Calculated properties

formula & space group & system & theory & remark & total magnetic moment per atom [μB per atom] & experiment \\
\hline
Mg$_{2}$MnHgTe$_{4}$ & P3m1 & on the lattice of Mg2CdHgTe4 & WC & - & 0.62 & - \\
CaRhCoP$_{2}$ & I-4m2 & - & DFT-HSE06 & doubtful: the cell's symmetry or starting geometry may have kept it from a lower structure & 0.29 & - \\
antiperovskite Gd$_{3}$AlC & - & - & DFT (LDA) & - & 4.24 & - \\
LiFeCl$_{4}$ & I-4 & - & LAK & - & 0.83 & - \\
CaMn$_{2}$P$_{2}$ & I4/mmm & - & DFT-PBEsol & - & 0.40 & - \\
Heusler VCo$_{2}$Ga & - & - & DFT-PBEsol & - & 0.50 & saturation moment per atom = 0.4825 μB (L2_1 cubic full Heusler, 0 K, vibrating sample magnetometry) \\
MoRuIrO6 & P3m1 & -1% biaxial strain in the (0001) plane & DFT-PBEsol & - & 0.20 & - \\
TiFeCuIn & F-43m & - & AM05 & not the ground state & 0.28 & - \\